Computed values

[DFT-r2SCAN] GeBi2Sb2Te7 (P-3m1): CBM effective mass = 0.18 m₀
[DFT-PBEsol] SnSe (I4/m, no. 87), biaxially strained by +0.8% in the (001) plane: volume = 32.1 Å³ per atom [experimental value: unstrained SnSe (Fm-3m): volume 27.27 Å³/atom (diffraction)]
[DFT-PBEsol] Ge2S3Te, sheet, +1.6% biaxial strain in its plane (remark: doubtful): elastic strain energy = 5.168 meV per atom
[SevenNet-l3i5 (machine-learned potential)] Nb2Co4Al3 (P-3m1): lowest Γ-point phonon frequency excluding acoustic modes (imaginary reported as negative) = 63.18 cm-1
[GFN1-xTB (tight binding)] MoWNbSe6 (P3m1, no. 156) (remark: doubtful: it relaxed to a cell whose proportions differ from the given one's by over 8%): single-crystal elastic constant C33 = 97.47 GPa, single-crystal elastic constant C44 = 11.80 GPa, VRH Poisson's ratio = 0.281
[HSE03] Al4TlRh5 (P4/mmm, no. 123), +3.6% shear deformation between [100] and [001]: electronic DOS in a window of about ±0.2 eV centered on the Fermi energy = 0.222 states/eV per atom, elastic strain energy = 2.981 meV per atom, shear stress = 1.873 GPa
[DFT-r2SCAN] GeSiO3 (P2/c, no. 13): calculated electronic band gap = 3.76 eV
[M08-HX] ZrGeO4 (I-4m2): calculated smallest direct gap = 8.778 eV
[DFT-PBEsol] SbTeO (I4/mmm, no. 139): electronic DOS in a window of about ±0.2 eV centered on the Fermi energy = 0.201 states/eV per atom
[AM05] PdAs2O6 (P-31m), -1% biaxial strain in the (10-10) plane: electronic DOS in a window of about ±0.2 eV centered on the Fermi energy = 0.439 states/eV per atom
[MACE-MPA-0 (machine-learned potential)] Sn2CuNi8Ag (P3m1, no. 156): single-crystal elastic constant C11 = 235.4 GPa, single-crystal elastic constant C12 = 125.6 GPa, single-crystal elastic constant C13 = 92.15 GPa, single-crystal elastic constant C33 = 264.2 GPa, single-crystal elastic constant C44 = 19.44 GPa
[GFN1-xTB (tight binding)] In4GaN5 (I4/m), +1.6% uniaxial strain along [100]: volume = 13.7 Å³ per atom